Sn2SeTe (R-3m), (11-20) surface, 8.8 Å film; HSE03; calculated minimum direct band gap 1.060 eV
SnSiO4 (Cmmm), (010) surface, 9.8 Å film; HSE06@PBE; calculated minimum direct band gap 2.959 eV
hexagonal boron nitride (P-6m2), 2D sheet, 1 layer; PBE0@PBE; calculated minimum direct band gap 6.866 eV; vs experiment: BN (hexagonal layered, P63/mmc): smallest direct gap = 6.36 eV (film, 300 K, photocurrent excitation spectroscopy)
rhombohedral YSbI6 (R3), 2D sheet, 1 layer; HSE06@PBE; calculated minimum direct band gap 3.478 eV
orthorhombic ordered GeS0.5Se0.5 (Pmc21); HSE06@PBE; calculated minimum direct band gap 1.682 eV; vs experiment: GeS0.5Se0.5 (alloy, Pnma): smallest direct gap = 1.38 eV (polarised absorption and photoreflectance)
(11-20)-oriented rhombohedral MgSnSSe surface (R3m), 3.9 Å film; HSEsol; calculated minimum direct band gap 3.217 eV
trigonal Sc2GaN3 (P-3m1); GLLB-SC; calculated minimum direct band gap 3.413 eV
monoclinic Al4N3F3 (C2); PBE0@PBE; calculated minimum direct band gap 5.372 eV